Calculated properties

COSe (R3m) by rVV10 => volume 22.3 Å³/atom
sodium metaaluminate (P6_3/mmc) by MS2 => volume 11.2 Å³/atom
Cu3AsSeS3 (Amm2) by MACE-MPA-0 (machine-learned potential) => volume 19.4 Å³/atom
FeCo4Ga3 (R-3m) by GGA-PBEsol => volume 11.3 Å³/atom
C22H18O2 (P-1), at 3 GPa by rVV10 => volume 7.9 Å³/atom; vs observed: C22H18O2 (P-1) at ambient pressure: volume = 9.35 Å³/atom (100 K, diffraction)
USn (R-3m) by SOGGA => volume 22.2 Å³/atom
HfZrTi6Mn4 (I4/mmm), at a pressure of 5 GPa by r2SCAN meta-GGA => volume 14.8 Å³/atom
RbKH2S2O6 (P1), -3% uniaxial strain along [001] by r2SCAN meta-GGA => volume 14.0 Å³/atom
Cd4ZnSe5 (I-4), -2.4% biaxial strain in the (001) plane by GGA-PBEsol => volume 26.5 Å³/atom
BaAuLiGe2 (I-4m2) by r2SCAN meta-GGA => volume 22.3 Å³/atom
C4Cl4S3 (P-1) by r2SCAN+D3(BJ) => volume 20.7 Å³/atom; vs observed: volume = 21.18 Å³/atom (180 K, diffraction)
hafnium (R-3m) by GGA-PBEsol => volume 21.6 Å³/atom; vs observed: Hf (P63/mmc): volume = 22.35 Å³/atom (diffraction)
CdCoF5 (Immm), NSP calculation by GGA-PBEsol => volume 13.3 Å³/atom
K2TaBr6 (Fm-3m), +1.2% [110] uniaxial strain by HSE06 hybrid DFT (remark: doubtful: the cell isn't fully relaxed) => volume 33.5 Å³/atom
Zr2Pt6B (Fm-3m) by r2SCAN meta-GGA => volume 15.7 Å³/atom
body-centered tetragonal indium by rVV10 => volume 28.3 Å³/atom; vs observed: volume = 25.49 Å³/atom (diffraction)